Simulation summary

[DFT (PBEsol)] ordered Sr₀.₅Ca₀.₅MgZnGe₂ (C222, No. 21): cell volume per atom = 20.8 Å3/atom
[r2SCANh] Al₄SiC₄ (P6₃mc, No. 186), under uniaxial strain of +2% in the [0001] direction, other dimensions fixed: calculated electronic band gap = 1.98 eV; vs experiment: unstrained Al4SiC4 (hexagonal wurtzite-type Al4SiC4, P63mc): band gap 2.5 eV (phase modulated spectroscopic ellipsometry)
[WC] Zn2SnSiAs4 (I-4): cell volume per atom = 23.6 Å3/atom
[HSE12] BeMg₂Te₂Se (Cm, No. 8): calculated direct gap Eg,dir = 2.693 eV